When CuAlCl$_{4}$ (copper(I) tetrachloroaluminate) (P-42c) is calculated with PET-OMat-S (machine-learned potential) (remark: without LO-TO splitting), the top optical phonon is 493 cm-1.
In experiments on unstrained TiCs2Ge3O9 (P63/m), a = 7.191, c = 10.36 Å (diffraction). When TiCs$_{2}$Ge$_{3}$O$_{9}$ (P6$_{3}$/m) (biaxial ε$_{∥}$ = -1.5%, (0001) plane) is calculated with PBE, the lattice constant a is 7.208 Å, the lattice constant c is 10.63 Å, the density is 4.688 g/cm³, the mean distance to the nearest neighbour is 1.947 Å, the shortest distance from O to its first shell of neighbours is 1.743 Å and the longest distance from O to its first shell of neighbours is 1.817 Å.
We ran PBEsol on ordered Sn$_{0.25}$Si$_{0.25}$Ge$_{0.5}$ (R3m) (biaxial ε$_{∥}$ = +2%, (10-10) plane) and found that its density of states within about 0.2 eV of the Fermi level is 0.068 states/eV per atom, its energy relative to the unstrained cell is 7.546 meV/atom and its mean in-plane stress, positive in tension is 2.421 GPa.
We ran PBE0@PBE on ordered In$_{1.5}$Al$_{0.5}$O$_{3}$ (R3) and found that its calculated band gap is 4.0 eV.
When TiSe (titanium monoselenide) (P6$_{3}$/mmc) (biaxial ε$_{∥}$ = -1.2%, (0001) plane) is calculated with SevenNet-l3i5 (machine-learned potential) (remark: without LO-TO splitting), the top optical phonon is 213 cm-1.
We ran GW (G₀W₀@PBE) on GaInTl$_{2}$Se$_{4}$ (I-42m) and found that its calculated smallest direct gap is 1.364 eV.
When ordered W$_{0.5}$Mo$_{0.5}$Se$_{2}$ (Pmmn) (uniaxially strained by -4.5% along [001]) is calculated with PBE+D3(BJ), the volume is 19 Å³/atom.
When Pt$_{2}$ThGe$_{2}$ (P4/nmm) (biaxial ε$_{∥}$ = +1%, (001) plane) is calculated with r2SCAN, the density of states within about 0.2 eV of the Fermi level is 0.368 states/eV per atom and the mean in-plane stress, positive in tension is 1.634 GPa.
We ran SevenNet-0 (machine-learned potential) on ZrGeO4 (P4/nbm) and found that its lowest optical phonon at the zone centre (negative if imaginary) is 129.8 cm⁻¹.
Measurements on unstrained CoAs (Pnma) find a volume of 13.52 Å³/atom (diffraction). We ran PBE on MnP-type cobalt arsenide (biaxial ε$_{∥}$ = -3%, (001) plane) and found that its volume is 13 Å³/atom.
When MnSe (Fm-3m) is calculated with HSE06 (remark: not the ground state), the largest spin moment on one atom is 4.509 μB.
We ran MACE-MPA-0 (machine-learned potential) on NiPdFe$_{2}$B$_{4}$ (Pm) and found that its lowest optical phonon at the zone centre (negative if imaginary) is 134.7 cm⁻¹.
We ran PET-OMat-S (machine-learned potential) on SnSi$_{7}$C$_{4}$Ge$_{4}$ (P3m1) (remark: doubtful: it includes the strain energy of another functional's geometry) and found that its energy of formation is 0.2 eV/atom.
When ZrSnBa$_{2}$O$_{6}$ (P4/mmm) is calculated with vdW-DF (remark: doubtful), the hole mass (harmonic mean over directions) is 1.196 m_e.
We ran PET-MAD-S 1.6 (machine-learned potential) on ordered Ge$_{0.5}$Sn$_{2.5}$N$_{4}$ (Pm) (remark: without LO-TO splitting) and found that its top optical phonon is 817 cm-1.
We ran r2SCAN on Ti$_{3}$NbO$_{8}$ (Pmm2) (biaxial ε$_{∥}$ = +2.4%, (010) plane) and found that its lattice constant a is 3.950 Å, its lattice constant b is 5.919 Å, its lattice constant c is 9.163 Å, its density is 2.825 g/cm³, its mean distance to the nearest neighbour is 1.877 Å and its shortest distance from Ti to its first shell of neighbours is 1.795 Å.
When Ba$_{2}$CsPI$_{2}$ (P-6m2) (strained +1.12% in shear between [0001] and [11-20]) is calculated with B3LYP, the calculated band gap is 2.2 eV.
We ran vdW-DF on Cu$_{3}$Ru (P4/mmm) and found that its calculated band gap is 0.0 eV.
As measured, unstrained SiO2 (P42/mnm) has an optical gap of 8.75 eV (single crystal, 290 K, optical absorption threshold). We ran GW (G₀W₀@PBE) on rutile-type silica (uniaxially strained by +4.5% along [110], zero transverse strain) and found that its calculated band gap is 7.2 eV.
When ZnTe (zinc telluride) (F-43m) (uniaxially strained by +3% along [110], zero transverse strain) is calculated with PBE, the mean distance to the nearest neighbour is 2.691 Å, the shortest distance from Zn to its first shell of neighbours is 2.691 Å and the longest distance from Zn to its first shell of neighbours is 2.716 Å.
When SnCdO$_{2}$ (P4/nmm) (using the MgSnO$_{2}$ cell parameters) is calculated with LDA, the calculated band gap is 0.0 eV.
When Zr4S3Se3Te2 (Pm) is calculated with PBE+D3(BJ), the density is 5.364 g/cm³, the mean distance to the nearest neighbour is 2.633 Å, the lattice constant a is 6.344 Å, the lattice constant b is 3.663 Å, the lattice constant c is 12.70 Å and the β of the conventional cell is 90.75 °.
When Zn$_{4}$GeSiO$_{8}$ (P3m1) is calculated with LDA (remark: doubtful: it includes the strain energy of another functional's geometry), the energy of formation is -1.9 eV/atom.
We ran PBE on Al$_{5}$AuS$_{8}$ (F-43m) (remark: without LO-TO splitting) and found that its top optical phonon is 460 cm-1.